We ran DFT-PBEsol on ordered Ta0.5Nb0.5Pt4 (space group P4/m, tetragonal) and found that its average volume per atom is 15.3 A^3/atom.

When Cr2Mn3Al (space group P4/mmm, tetragonal) is calculated with DFT-HSE06, the average volume per atom is 11.1 A^3/atom.

We ran GFN1-xTB (tight binding) on ordered AlP0.5As0.5 (space group R3m, rhombohedral) (+2.25% equibiaxial strain in (0001), other strain components zero) and found that its elastic strain energy is 10.63 meV atom⁻¹ and its mean in-plane stress (negative in compression) is 3.326 GPa.

When WNbCN (space group Pmma, orthorhombic) is calculated with DFT-r2SCAN, the average volume per atom is 10.5 A^3/atom.

Experimentally, Mg2GeO4 (Fd-3m) at ambient pressure has a highest zone-centre phonon of 777 cm⁻¹ (powder, Raman). We ran DFT-r2SCAN on Mg2GeO4 (space group Cmc21, orthorhombic) (pressurized to 5 GPa) (remark: without LO-TO splitting) and found that its maximum zone-center phonon frequency (no LO-TO splitting) is 780 cm-1.

We ran DFT-HSE06 on YNiZnSi2 (space group I-4m2, tetragonal) and found that its C33 is 232.4 GPa, its C44 is 97.39 GPa, its Hill-averaged Poisson ratio is 0.232, its aggregate compressional wave velocity VP is 6.356 km s⁻¹, its transverse elastic wave velocity in the polycrystal is 3.756 km s⁻¹ and its ΘD (elastic) is 494.7 K.

We ran DFT-PBEsol on ScAlSn (space group I4/mmm, tetragonal) and found that its softest optical mode frequency at q = 0 (negative if unstable) is 72.66 cm-1.

We ran MS-PBEl on CaRu3B2 (space group P6/mmm, hexagonal) and found that its heat of formation is -0.19 eV atom⁻¹.

When HfZrSSe2Te (space group P1, triclinic) is calculated with DFT (LDA) (remark: doubtful: it includes the strain energy of another functional's geometry), the mixing enthalpy with respect to Pm Zr2SSe2Te and Pm Hf2SSe2Te is 0.095 meV atom⁻¹.

We ran DFT-PBEsol on CaSn2Se3 (space group Immm, orthorhombic) (sheared by +1.5% between the [001] and [010] axes) and found that its elastic strain energy is 0.315 meV atom⁻¹ and its shear stress is 0.254 GPa.

In experiments on VO2 (P42/mnm), the volume is 9.77 Å³/atom (diffraction). We ran vdW-DF-cx on tetragonal rutile VO2 and found that its average volume per atom is 9.7 A^3/atom.

In the lab, In2Si2O7 (C2/m) shows a volume of 11.89 Å³/atom (300 K, diffraction). When In2Si2O7 (space group P21/c, monoclinic) is calculated with SevenNet-0 (machine-learned potential), the average volume per atom is 12.3 A^3/atom.